Simulation summary

rhombohedral strontium hexafluorotitanate (SrTiF6) (R-3m)
functional: HSE06+BSE
binding energy of the lowest Q = 0 exciton: 3.162 eV
lowest dipole-allowed exciton energy: 4.255 eV
index of refraction at 589 nm (excitons included): 1.635

XeBr2 (I4/mmm)
functional: MGGAC
remark: doubtful
orientationally averaged effective hole mass (harmonic average): 5.276 mₑ

trigonal yttrium oxyselenide (Y2O2Se) (P-3m1), ε_biax = +3.6% in the (0001) plane
functional: r²SCAN
mean atomic volume: 18.1 A^3/atom

rhombohedral copper indium sulfide (CuInS2) (R3m)
functional: PBEsol
remark: without LO-TO splitting
highest-frequency Γ mode without LO–TO splitting: 331 1/cm
experimental value: CuInS2 (I-42d): highest zone-centre phonon = 328 cm⁻¹ (infrared spectroscopy)

Ru5Cu (P-6m2)
functional: r²SCAN
c-axis resistivity–mean free path product: 10.86 10⁻¹⁶ Ω m²

tetragonal TiVPd8 (P4/m)
functional: r²SCAN
net magnetization: 0.25 μB/atom

LiBS2 (I-42d)
functional: rMS-RPBEl
formation energy from the elements: -0.78 eV atom⁻¹

HgCN2 (P21/c)
functional: rVV10
mean atomic volume: 15.7 A^3/atom
experimental value: volume = 15.25 Å³/atom (diffraction)